DFT results

DFT-r2SCAN predicts that strontium diselenite (space group P-1) has a D_calc of 4.21 g/cm^3, an energy above the convex hull of competing phases of -20 meV/atom and a cohesive energy (E_coh) of 4.21 eV/atom.

DFT-HSE06 gives La2FeO5 (space group P21/c) a calculated direct band gap of 2.10 eV, a D_calc of 5.64 g/cm^3 and an energy above the convex hull of competing phases of 73 meV/atom.

the study of adsorption in HSE06+D4 (starting from r2SCAN's structures) gives the (0 1 0) copper zinc silicon sulfide surface (space group Pmn21) an adsorption energy of hydrogen from HSE06 with the D4 dispersion correction of 1.50 eV.

DFT-r2SCAN predicts that tetragonal strontium nickel tungstate has a calculated direct band gap of 2.84 eV and a calculated Eg (with SOC) of 2.69 eV. In the lab, Sr2NiWO6 (I4/m) shows a band gap of 3.3 eV (powder, UV-vis diffuse reflectance).

G0W0 with spin-orbit coupling gives sillenite-type Bi12TiO20 a calculated electronic band gap of 3.4 eV. When it is measured, the optical gap is 2.9 eV (sillenite, approximate absorption edge).

DFT-HSE06 gives strontium phosphide (space group C2/m) a calculated electronic band gap of 2.2 eV.

r2SCAN+U predicts that Li4Mn3OF11 (space group P1) has a K0 of 55 GPa.

DFT-r2SCAN gives Li2Cd2O3 (lithium cadmium oxide) (space group R-3m) an atomic volume of 11 Å^3/atom.

DFT-r2SCAN predicts that MnV15Si8O56 (space group R3) (remark: the magnetic order is undecided) has a magnetic moment of 0.0 μB/atom.

r2SCANh gives Ag2ZnSiO4 (space group Pc) a calculated direct band gap of 2.01 eV, a D_calc of 5.99 g/cm^3 and an energy above the convex hull of competing phases of 5 meV/atom.

DFT-HSE06 predicts that Sr2AuSb (strontium gold antimonide) (space group Fm-3m) has a calculated direct band gap of 0.98 eV and a calculated Eg (with SOC) of 0.71 eV.

DFT-r2SCAN predicts that the (1 0 2) surface plane of SrPd2Si2 (strontium palladium silicide) (space group I4/mmm) has a surface energy γ of 1.0 J/m2.

DFT-r2SCAN predicts that Ti4ZnGe7 (space group I-4m2) has a formation energy from the elements of -0.4 eV/atom.

DFT-r2SCAN gives SrZn (space group Pnma) a D_calc of 4.04 g/cm^3, an energy above the convex hull of competing phases of -12 meV/atom and a cohesive energy (E_coh) of 1.83 eV/atom.

GW (G0W0@r2SCAN) gives TiSnO4 (titanium tin oxide) (space group Cmmm) (start: r²SCAN) a calculated electronic band gap of 3.7 eV.

DFT-r2SCAN gives AgHg2AlSe4 (silver mercury aluminum selenide) (space group I-42m) a D_calc of 6.55 g/cm^3, an energy above the convex hull of competing phases of 8 meV/atom and a cohesive energy (E_coh) of 2.68 eV/atom.

r2SCANh gives Sc17AlMo3O36 (scandium aluminum molybdenum oxide) (space group P1) a calculated Eg (with SOC) of 3.61 eV, a D_calc of 4.32 g/cm^3 and an energy above the convex hull of competing phases of 22 meV/atom.

r2SCAN+rVV10 predicts that a neutral Te vacancy in TlBiTe2 (space group R-3m) has a change in net magnetic moment per vacancy of 0.00 Bohr magnetons.

DFT-r2SCAN gives the (2 0 -1) intermetallic Y4Co4Ga surface (space group C2/m) an E_vac − EF of 3.4 eV.

DFT-r2SCAN gives La4GeTe3 (space group Cmmm) a calculated electronic band gap of 0.0 eV.

DFT-r2SCAN gives NeV54 (space group P4/mmm) (no spin) a D_calc of 6.28 g/cm^3, a cohesive energy (E_coh) of 4.48 eV/atom and a DOS at the Fermi level of 1.392 per eV per atom.

r2SCAN+rVV10 predicts that the (110) surface of Sc3CoC4 (space group Immm) has a surface energy γ of 2.1 J/m2.

r2SCAN+rVV10 gives intermetallic Au5Sn7 (space group C2/m) a K0 of 78 GPa.

r2SCAN+rVV10 predicts that SrPt2As2 (space group P21/c) has a formation energy from the elements of -0.9 eV/atom.

DFT-r2SCAN predicts that the (0 0 1) intermetallic Pd5Bi2 surface (space group C2/m) has a surface energy γ of 0.9 J/m2.

r2SCAN+rVV10 predicts that CrTiN2 (chromium titanium nitride) (space group R-3m) has a D_calc of 5.82 g/cm^3, an energy above the convex hull of competing phases of 30 meV/atom, a cohesive energy (E_coh) of 6.01 eV/atom and a DOS at the Fermi level of 0.25 per eV per atom.

the study of doping limits (r2SCAN, against HSE06's band edges) predicts that La2CdO4 (lanthanum cadmium oxide) (space group C2/m) has an n-type dopability limit below the conduction-band minimum (CBM) of 0.87 eV and a p-type doping limit above the VBM of 1.07 eV.

r2SCAN+rVV10 gives the (1 0 -3) surface plane of SnSe3 (tin selenide) (space group P21/m) a surface energy γ of 0.3 J/m2.

DFT-HSE06 predicts that Li2ZnSiTe4 (space group I-42m) has a calculated direct band gap of 1.84 eV, a calculated Eg (with SOC) of 1.59 eV, a D_calc of 4.44 g/cm^3 and an energy above the convex hull of competing phases of 24 meV/atom.

DFT-HSE06 predicts that TaSbO4 (space group Pnna) has a calculated direct band gap of 4.16 eV, a calculated Eg (with SOC) of 4.14 eV, a D_calc of 7.41 g/cm^3 and an energy above the convex hull of competing phases of -25 meV/atom. As measured, TaSbO4 (phase not stated) has a band gap of 3.7 eV (powder). As measured, TaSbO4 (stibiotantalite, Pna21) has a density of 7.53 g/cm³. As measured, TaSbO4 (Pna21) has a band gap of 3.7 eV (powder, diffuse reflectance).

DFT-r2SCAN predicts that the (1 0 -1) surface plane of Zr2Se3 (zirconium selenide) (space group C2/m) has a surface energy γ of 0.5 J/m2.

r2SCANh gives TlSbTe2 (space group R-3m) an atomic volume of 34 Å^3/atom. In the lab, it shows a volume of 32.93 Å³/atom (diffraction).